First-principles data

When V4N5 (P6_3/mmc, #194) is calculated with DFT-PBEsol, the shear modulus of elasticity is 232 GPa and the tensile modulus is 568 GPa.

We ran DFT-r2SCAN on LiCu2AlS4 (I-4, #82) and found that its shear modulus of elasticity is 16 GPa and its tensile modulus is 44 GPa.

We ran DFT-r2SCAN on Li5Mn4Ga5CrTe15 (Cm) and found that its shear modulus of elasticity is 10 GPa and its tensile modulus is 28 GPa.

We ran DFT-r2SCAN on ordered Hf0.75Zr0.25O2 (P-1, #2) and found that its shear modulus of elasticity is 121 GPa and its tensile modulus is 309 GPa.

When La2RuN3 (C2/c, #15) is calculated with r2SCAN+rVV10, the shear modulus of elasticity is 73 GPa and the tensile modulus is 190 GPa.

We ran r2SCAN+rVV10 on TlGeTe2 (P21/c) and found that its shear modulus of elasticity is 8 GPa and its tensile modulus is 22 GPa.

We ran DFT-r2SCAN on Hf4Pd3Se (Amm2, #38) and found that its shear modulus of elasticity is 45 GPa and its tensile modulus is 122 GPa.

When dicopper oxide (C2/m, #12) is calculated with r2SCAN+U, the shear modulus of elasticity is 7 GPa and the tensile modulus is 20 GPa. As measured, Cu2O (Cu2O type, Pn-3m) has a shear modulus of 10.3 GPa (293 K, Hill average from single-crystal elastic constants, ultrasonic pulse). As measured, Cu2O (Pn-3m) has a Young's modulus of 30.12 GPa.

We ran r2SCAN+rVV10 on tungsten sulfide selenide (P31m, #157) and found that its shear modulus of elasticity is 26 GPa and its tensile modulus is 66 GPa.

When Ac2CTe (R-3m, #166) is calculated with DFT-r2SCAN, the shear modulus of elasticity is 37 GPa and the tensile modulus is 93 GPa.

When YMgGe (I4/mmm, #139) is calculated with DFT-r2SCAN, the shear modulus of elasticity is 56 GPa and the tensile modulus is 132 GPa.

When ordered Tl2Cd0.5Zn2.5Te4 (C2, #5) is calculated with DFT-r2SCAN, the shear modulus of elasticity is 17 GPa and the tensile modulus is 43 GPa.

When orthorhombic barium silicide (Pnma, #62) is calculated with DFT-r2SCAN, the shear modulus of elasticity is 21 GPa and the tensile modulus is 51 GPa.

We ran DFT-PBEsol on kappa-gallia (Pna2_1, #33) and found that its shear modulus of elasticity is 70 GPa and its tensile modulus is 187 GPa. As measured, Ga2O3 (Pna21) has a Young's modulus of 256.1 GPa (film, (001) face, nanoindentation). As measured, Ga2O3 (β, C2/m) has a shear modulus of 88 GPa (298 K, Voigt average of measured single-crystal stiffnesses).

We ran DFT-r2SCAN on Sc3TaO7 (Cm, #8) and found that its shear modulus of elasticity is 59 GPa and its tensile modulus is 155 GPa.

We ran r2SCAN+U on SrCu6O4 (Pbcn, #60) and found that its shear modulus of elasticity is 11 GPa and its tensile modulus is 32 GPa.

When Hf3Ru3As2Te (P-62m) is calculated with r2SCAN+rVV10, the shear modulus of elasticity is 87 GPa and the tensile modulus is 229 GPa.

We ran DFT-PBEsol on Mg8Ag3In3 (P4/mmm) and found that its shear modulus of elasticity is 19 GPa and its tensile modulus is 50 GPa.

When Rh4Cd3Pb (Im-3m, #229) is calculated with DFT-PBEsol, the shear modulus of elasticity is 62 GPa and the tensile modulus is 166 GPa.

When BaHo2NiO5 (Immm, #71) is calculated with DFT-r2SCAN, the shear modulus of elasticity is 79 GPa and the tensile modulus is 202 GPa.

When calcium dioxide (I4_1/acd, #142) is calculated with r2SCAN+rVV10, the shear modulus of elasticity is 38 GPa and the tensile modulus is 101 GPa.

When GeSi2Sb (R-3m, #166) is calculated with r2SCAN+D4, the shear modulus of elasticity is 26 GPa and the tensile modulus is 63 GPa.

We ran DFT-PBEsol on Li2BC (R3m) and found that its shear modulus of elasticity is 54 GPa and its tensile modulus is 133 GPa.

We ran r2SCAN+rVV10 on Ba4Bi2Cd2O10(O2) (P1) and found that its shear modulus of elasticity is 39 GPa and its tensile modulus is 104 GPa.

When PaFeSb (F-43m, #216) is calculated with DFT-r2SCAN, the shear modulus of elasticity is 57 GPa and the tensile modulus is 144 GPa.

When ordered Sc3Ru4In0.8Ga0.2 (I4/m, #87) is calculated with DFT-r2SCAN, the shear modulus of elasticity is 67 GPa and the tensile modulus is 176 GPa.

We ran DFT-r2SCAN on silver(I) chloride (P6_3/mmc, #194) and found that its shear modulus of elasticity is 3 GPa and its tensile modulus is 10 GPa. Experimentally, AgCl (Fm-3m) has a Young's modulus of 20 GPa. Experimentally, AgCl (rock salt, Fm-3m) has a shear modulus of 8.1 GPa (300 K, Hill average of single-crystal constants, ultrasonic pulse).

When CaAl3(NO2)F12 (R-3m, #166) is calculated with r2SCAN+rVV10, the shear modulus of elasticity is 37 GPa and the tensile modulus is 89 GPa.

We ran DFT-PBEsol on Ca2Sc3N4 (R-3m, #166) and found that its shear modulus of elasticity is 35 GPa and its tensile modulus is 94 GPa.

When ScHf2N2 (Immm) is calculated with DFT-r2SCAN, the shear modulus of elasticity is 113 GPa and the tensile modulus is 281 GPa.

We ran DFT (LDA) on MnB4 (P21/c) and found that its shear modulus of elasticity is 259 GPa and its tensile modulus is 605 GPa.

We ran r2SCAN+rVV10 on Cs2InSb2 (Pnma) and found that its shear modulus of elasticity is 7 GPa and its tensile modulus is 19 GPa.